Simulation summary

Within DFT (PBE), substitutional P on the S site in Tl₃SbS₃ (R3m, No. 160) (1 in 12) (remark: doubtful: it includes the strain energy of another functional's geometry) is found to have an energy of substitution of 1.99 eV. TiTaRuCo (P4mm) was studied in DFT (PBE), where its net magnetic moment μ equals 0.39 Bohr magnetons per atom. Within SevenNet-l3i5+D3(BJ) (machine-learned potential), a freestanding sheet of ZrSiTe (P4/nmm, No. 129) (1 layer) is found to have an energy of cleavage of 0.89 J/m^2. Within revTPSS, KNaBiNbO₆ (F-43m, No. 216) (remark: doubtful: the cell and its end members may not have kept one structure) is found to have a ΔH_mix relative to K₂BiNbO₆ (Fm-3m) and Na₂BiNbO₆ (Fm-3m) of 1.475 meV/atom. Cd₂TiSnO₆ (R3, No. 146) was studied in BLYP, where its G_VRH equals 42.82 GPa, its aggregate Young's modulus Y (VRH) equals 115.8 GPa, its highest Γ-point phonon frequency of the simulation cell equals 611.3 cm^-1, its ΔH_mix relative to CdSnO₃ (R-3) and CdTiO₃ (R-3) equals 27.88 meV/atom, its Voigt-Reuss-Hill Poisson ratio ν_VRH equals 0.352 and its polycrystalline longitudinal sound velocity equals 5.568 km s⁻¹. A (010) film of ZrO2 (about 8 Å thick, with Ti for the outermost Zr) was studied in DFT (PBE), where its ionization potential equals 5.06 eV. Within HSE06@PBE, the α-cristobalite SiO₂ (100) surface (P4₃2₁2, No. 96) (10.2 Å film) is found to have a theoretical minimum vertical band gap of 4.094 eV. Measurements on bulk SiO2 (P42/mnm) find an optical gap of 8.75 eV (single crystal, 290 K, optical absorption threshold). The neutral Na self-interstitial in NaS (P31m, No. 157) (36-atom cell, S-rich) was studied in rSCAN (remark: doubtful: it includes the strain energy of another functional's geometry), where its formation energy equals 2.00 eV. the Ga₃As₂Sb (11-20) surface (P3m1, No. 156) (4.1 Å film) was studied in optB88-vdW, where its ionization potential equals 5.15 eV. A neutral S vacancy in NbWS2Te2 (P-6m2) (24-atom cell) was studied in PBE+D3(BJ) (remark: doubtful), where its electronic DOS in a window of about ±0.4 eV centered on the Fermi energy equals 0.400 states/eV per atom. LaFe₂Si₂ (I4/mmm, No. 139) was studied in DFT (PBE), where its electronic DOS in a window of about ±0.2 eV centered on the Fermi energy equals 0.687 states/eV per atom. A freestanding sheet of WMoS₂Se₂ (Pm, No. 6) (1 layer) was studied in r2SCAN+D3(BJ), where its energy of cleavage equals 0.46 J/m^2.